DFT results

NaZnSb (space group P4/nmm, no. 129), (100) slab, t_film = 4.5 Å by PET-OMAD-S (machine-learned potential) => surface formation energy 0.4 J/m2
ZrSnSe4 (space group P2/m) by DFT (LDA) (remark: doubtful: it includes the strain energy of another functional's geometry) => formation enthalpy -0.8 eV atom⁻¹
BaPbHf2O6 (space group P4/mmm, no. 123) by DFT-PBE (remark: doubtful) => directionally averaged hole effective mass (harmonic mean) 1.681 m₀
ZrNbCN (space group R3m), (11-20) surface, 8.0 Å film by rev-vdW-DF2 => work function Φ 3.6 eV
HfTi2N3 (space group C2/c), (010) surface, 4.6 Å film by DFT-PBEsol => density of states within about 0.2 eV of the Fermi energy 0.610 states/eV per atom
BiSbSeTe2 (space group R3m), Pb substituting for Sb, 1 in 7 by PET-OMAD-S+D3(BJ) (machine-learned potential) => substitution energy -0.4 eV
HfSSe (space group P-3m1, no. 164), neutral vacancy on the Se sublattice (V_Se), periodic cell with 24 atoms by DFT (r2SCAN) (remark: doubtful: the moment doesn't fit the electron count, so bands are partly filled on this k-mesh) => net spin magnetization integrated over the cell 1.55 μ_B, largest single-site spin moment (m_max) 0.204 μ_B
RhPt (space group R-3m, no. 166) by DFT-PBEsol => cell length a 2.725 Å, c 13.31 Å, theoretical density 17.34 g/cm^3, average nearest-neighbor distance ⟨dNN⟩ 2.720 Å, shortest interatomic contact 2.720 Å
ZrTiC2 (space group Pmmn, no. 59), (010) slab, t_film = 4.6 Å by DFT-PBE => average nearest-neighbor distance ⟨dNN⟩ 2.141 Å, slab thickness d between the centres of the outermost atoms 2.288 Å, shortest interatomic contact 2.059 Å
CdZnSSe (space group Cm, no. 8), neutral native Zn interstitial (Zn_i), periodic cell with 36 atoms by DFT-PBE => maximum displacement of a host atom from its unrelaxed position 0.117 Å
ScIn3, (111)-oriented slab, thickness of about 13 Å, with substitution of the outermost In by Al by DFT-PBEsol => calculated bandgap energy 0.0 eV
CaCu5-type LaNi5 by DFT-PBE => volume per atom 14 Å³ per atom; vs experiment: volume 14.42 Å³/atom (diffraction)
α-Al2O3 (space group R-3c), (0001) surface, 4.4 Å film by HSE06@PBE => valence band maximum below the vacuum level 6.9 eV
Hf3TiN4 (space group P-1, no. 2), +1.5% biaxial strain in the (010) plane ({110} of the parent cubic lattice) by DFT-PBE => cell length a 3.144 Å, unit cell dimension b 5.554 Å, c 5.588 Å
tellurantimony (Sb2Te3), ultrathin sheet, 2 monolayers by r2SCAN+D3(BJ) => electron affinity 4.2 eV
TaSiC2 (space group P3m1), neutral Si-on-Ta antisite (site 2 of 2), 32-atom cell, from the pure elements by PET-MAD-S 1.6 (machine-learned potential) => formation energy E_f 0.3 eV
BaSrLa2Cu2B2O10 (space group P4, no. 75) by SevenNet-l3i5 (machine-learned potential) => Hill-averaged shear modulus GH 36.04 GPa, Young's modulus E in the Hill approximation 96.71 GPa, maximum zone-centre phonon frequency ω_max of the modelled cell 1197 cm⁻¹, mixing energy relative to BaLaCuBO5 and SrLaCuBO5 in the P4bm structure 0.772 meV atom⁻¹, Poisson's ratio (Hill) 0.342, aggregate compressional wave velocity VP 5.120 km s⁻¹
In2Sb6Se6TeS5, ultrathin sheet by rev-vdW-DF2 (remark: doubtful: it includes the strain energy of another functional's geometry) => formation enthalpy -0.2 eV atom⁻¹
rock salt TiN, (110) slab, t_film = 7.5 Å by DFT-PBEsol => work function Φ 3.2 eV; vs experiment: TiN (Fm-3m): work function 4.7 eV
ZrO2 (space group P42/nmc) by HSE06@PBE => calculated minimum direct band gap 6.212 eV; vs experiment: ZrO2 (tetragonal, P42/nmc): smallest direct gap 5.87 eV (film, nanostructure, 5 nm layers in Al2O3 nanolaminate, Al2O3 absorption subtracted, optical transmission and reflection)
SnGeSi2O8 (space group P1, no. 1) by DFT-PBEsol => average distance d_avg from Ge to the 5 nearest atoms 2.026 Å
stage-1 LiC6, neutral vacancy on the Li sublattice (V_Li), periodic cell with 42 atoms by DFT-PBE (remark: doubtful) => density of states within about 0.4 eV of the Fermi energy 0.165 states/eV per atom
Co2HfSi2 (space group I4/mmm, no. 139) by DFT (LDA) => density of states within about 0.2 eV of the Fermi energy 0.519 states/eV per atom
Li2TiO3 (space group Immm, no. 71), (010) slab, t_film = 7.9 Å by DFT-PBEsol => valence band maximum below the vacuum level 6.1 eV
rutile-type SiO2, at a (001) biaxial strain of -3.6% by HSE06@PBE => calculated width of the largest electronic gap close to EF 7.826 eV, calculated electronic gap between occupied and empty levels 7.826 eV; vs experiment: unstrained SiO2 (P42/mnm): optical gap 8.75 eV (single crystal, 290 K, optical absorption threshold)
HfSiO4 (space group Cmmm, no. 65) by DFT-PBEsol => cell length a 6.330 Å, unit cell dimension b 6.502 Å, c 2.945 Å, theoretical density 7.414 g/cm^3, average nearest-neighbor distance ⟨dNN⟩ 1.848 Å, average distance d_avg from Si to the 6 nearest atoms 1.841 Å; vs experiment: HfSiO4 (phase not stated): density 6.97 g/cm³
calcite-type InBO3 (space group R-3c, no. 167), F replacing O (F_O), substituted fraction x = 1/24 by DFT (r2SCAN) => cell length a 4.874 Å, c 15.69 Å, average distance from the dopant site to its nearest neighbor 1.438 Å, change in cell volume per atom 2.586 %
HfTaC2 (space group R-3m, no. 166), neutral vacancy on the Ta sublattice (V_Ta), periodic cell with 28 atoms by DFT (LDA) => avg. 1NN radial relaxation around the defect (+ outward, − inward) 0.094 Å, maximum displacement of a host atom from its unrelaxed position 0.102 Å
diamond cubic Si (space group Fd-3m, no. 227), (001) slab, 14.9 Å thick hydrogen-passivated film by DFT-PBEsol => valence band maximum below the vacuum level 4.9 eV
Na14Mn2O9 (space group P-3, no. 147), neutral vacancy on the O sublattice (V_O) (site 2 of 3), periodic cell with 25 atoms by hybrid DFT (HSE06) => calculated width of the largest electronic gap close to EF 0.895 eV, calculated electronic gap between occupied and empty levels 0.895 eV, net spin magnetization integrated over the cell 10 μ_B, largest single-site spin moment (m_max) 4.421 μ_B
Ga10AlInP10As2 (space group P1, no. 1), Ge replacing P (Ge_P) (site 9 of 10), substituted fraction x = 1/10 by PBE+D3 (remark: doubtful: it includes the strain energy of another functional's geometry) => substitution energy 1.2 eV
Cu2Sb-type MnAlGe, (100) slab, t_film = 7.7 Å by DFT-PBEsol => average nearest-neighbor distance ⟨dNN⟩ 2.477 Å, slab thickness d between the centres of the outermost atoms 6.083 Å, shortest interatomic contact 2.439 Å